Computed values

monoclinic Sb4Te3Se3 in Cm by DFT (LDA) -> lattice constant a 19.42 Å, lattice constant b 4.129 Å, lattice constant c 7.120 Å, density 6.502 g/cm³, mean distance to the nearest neighbour 2.865 Å, β of the conventional cell 98.06 °
CoFe in P2/c by DFT-PBEsol -> net magnetic moment 2.2 μB/atom; vs measured: Fe0.5Co0.5 (Pm-3m): saturation moment per atom 2.42 μB (magnetization)
VNbC2 in Fd-3m by PET-OMat-S (machine-learned potential) -> shear modulus (Hill average) 171.7 GPa, Young's modulus (Hill average) 427.1 GPa, highest zone-centre vibration of the computed cell 662.1 cm⁻¹, energy relative to the R-3m order 0.594 meV/atom, Poisson's ratio (Hill average) 0.244, longitudinal speed of sound in a polycrystal 8.634 km/s
orthorhombic FeMnP2 in Pmn21 by PET-OMat-S (machine-learned potential) -> lowest optical phonon at the zone centre (negative if imaginary) 180.8 cm⁻¹
monoclinic NiCoFe4 in Pm, under +4.5% shear between [100] and [010] by vdW-DF-C09 -> density of states within about 0.2 eV of the Fermi level 0.938 states/eV per atom, spin polarisation near the Fermi level -36.15 %, largest spin moment on one atom 2.512 μB
TiSe2, free-standing 2D crystal by DFT-PBE -> density of states within about 0.2 eV of the Fermi level 0.302 states/eV per atom
B2NP in P3m1 by DFT-PBE -> mean electron effective mass 0.43 m_e
rhombohedral Mn3CoLi2O8 in R3m, +1% (0001) biaxial strain by SevenNet-0 (machine-learned potential) -> volume 10 Å³/atom
monoclinic InCuI3Br in Cm by PBE+D3(BJ) -> mean distance from the In site to its 6 nearest neighbours 2.877 Å
B2 YAu in Pm-3m by DFT-PBE (remark: without LO-TO splitting) -> highest zone-center phonon frequency 96 cm-1
rhombohedral Ni4CoSi10 in R-3m by DFT (LDA) -> lattice constant a 3.772 Å, lattice constant c 46.21 Å, density 5.027 g/cm³, mean distance to the nearest neighbour 2.291 Å, shortest distance from Ni to its first shell of neighbours 2.296 Å, longest distance from Ni to its first shell of neighbours 2.359 Å
orthorhombic PbCsClI2 in Pmmm, under an applied pressure of 4 GPa by DFT-PBE -> hole mass (harmonic mean over directions) 0.363 m_e
rhombohedral Nb2CO in R-3m, uniaxial [1-100] strain of +1% by DFT-PBEsol -> lattice constant c 15.57 Å, density 7.891 g/cm³, mean distance to the nearest neighbour 2.189 Å, shortest distance from Nb to its first shell of neighbours 2.135 Å, longest distance from Nb to its first shell of neighbours 2.364 Å, mean transverse strain -0.336 %
monoclinic NbZr2HfO8 in Cm by SCAN (remark: doubtful: it includes the strain energy of another functional's geometry) -> formation energy -3.5 eV/atom
tetragonal InCuGeSe4 in I-4, -2% (001) biaxial strain by DFT-PBEsol (remark: doubtful) -> mean in-plane stress, positive in tension -0.705 GPa
InAlSb2 in F-43m by DFT-PBEsol -> lattice constant a 12.68 Å, density 5.019 g/cm³, mean distance to the nearest neighbour 2.715 Å
rhombohedral Pb2SSe in R-3m by DFT-PBEsol -> lattice constant a 4.243 Å, lattice constant c 83.14 Å, density 8.078 g/cm³, mean distance to the nearest neighbour 2.994 Å
In2PAs in P-4m2, -1.2% biaxial strain in the (001) plane by PBE+D3 -> energy relative to the unstrained cell 1.902 meV/atom, mean in-plane stress, positive in tension -0.936 GPa
SbScSeTe2, free-standing 2D crystal by DFT-PBEsol -> calculated smallest direct gap 0.890 eV
trigonal Si2GeSn in P3m1, -1.5% (0001) biaxial strain by DFT (r2SCAN) -> volume 24 Å³/atom
orthorhombic TaScO4 in Cmc21 by DFT-PBEsol (remark: doubtful) -> hole mass (harmonic mean over directions) 1.408 m_e
trigonal GeTiO4 in P312, -1% (0001) biaxial strain by SevenNet-l3i5 (machine-learned potential) -> volume 22 Å³/atom
TiNbGe4 in F222, -3% biaxial strain in the (001) plane by DFT-PBE -> volume 16 Å³/atom
Pb2ZrTiO6 in Pmm2, -0.5% biaxial strain in the (001) plane by DFT-PBEsol -> volume 14 Å³/atom
Ba2AlVO6 in Pmm2 by DFT (r2SCAN) -> hole mass (harmonic mean over directions) 1.448 m_e
tetragonal Ga2NaLi2 in I4/mmm by DFT-PBE -> volume 22 Å³/atom
orthorhombic NbFeO4 in F222 by DFT-PBE -> largest spin moment on one atom 3.555 μB
ilmenite-type SnMnO3, +3% (0001) biaxial strain by rigid-ion Morse (force field) -> volume 13 Å³/atom; vs measured: unstrained SnMnO3 (R-3): volume 12.02 Å³/atom (diffraction)
cubic TiCoF6 in Fm-3m by DFT (r2SCAN) (remark: not the ground state) -> volume 14 Å³/atom
VZrS2Se2, free-standing 2D crystal by DFT-PBEsol -> calculated band gap 0.0 eV
ScAl3O6 in Cm by SevenNet-l3i5 (machine-learned potential) -> formation energy -3.1 eV/atom
orthorhombic Li4Cl3Br in Cmmm, uniaxial [100] strain of -2% by HSE06@PBE -> calculated smallest direct gap 6.680 eV